Calculated properties

When PbClF (P4/nmm) is measured, the optical gap is 4.59 eV (single crystal, transmission edge). Within r2SCAN, cubic PbClF (lead chlorofluoride) in No. 216 is found to have a computed bandgap energy of 4.31 eV. In experiments on CdSiP2 (I-42d), the band gap is 2.2 eV. Within r2SCAN, orthorhombic CdSiP2 (cadmium silicon phosphide) in No. 33 is found to have a computed bandgap energy of 1.90 eV. Within HSE06, rhombohedral LiBiSe2 in No. 166 is found to have a computed bandgap energy of 1.57 eV. orthorhombic CuSiAsS in No. 29 was studied in HSE06, where its computed bandgap energy equals 1.64 eV. NaZn4AsTe3 in P63mc was studied in r2SCAN, where its computed bandgap energy equals 1.48 eV. Within HSE06, trigonal BaGeTeO6 in No. 149 is found to have a computed bandgap energy of 5.03 eV. Within HSE06, cubic TlPb3Te3I in No. 221 is found to have a computed bandgap energy of 0.00 eV. orthorhombic TeOF2 in No. 63 (start: r²SCAN) was studied in GW (G0W0 from r2SCAN), where its computed bandgap energy equals 5.53 eV. cubic Tl2ScInCl6 in No. 225 was studied in HSE06, where its computed bandgap energy equals 2.75 eV. rhombohedral Sr3TeO6 (strontium orthotellurate) in No. 148 was studied in HSE06, where its computed bandgap energy equals 5.15 eV. Within HSE06, trigonal Li2GeF6 (lithium hexafluorogermanate) in No. 162 is found to have a computed bandgap energy of 8.98 eV. Experimentally, Pr4O4Se3 (Amm2) has an optical gap of 1.9 eV (roughly, at an unstated temperature, by diffuse reflectance). Within r2SCAN, Pr4O4Se3 in Amm2 (remark: 4f levels left out) is found to have a computed bandgap energy of 1.77 eV. rhombohedral RbScP2O7 in No. 160 was studied in HSE06, where its computed bandgap energy equals 6.46 eV. Within r2SCAN, orthorhombic RuAs (ruthenium arsenide) in No. 62 is found to have a computed bandgap energy of 0.00 eV. Within r2SCAN+D4, rhombohedral PoS2 in No. 166 is found to have a computed bandgap energy of 0.89 eV. trigonal CdPO3 in No. 162 was studied in vdW-DF3-opt2, where its computed bandgap energy equals 1.00 eV.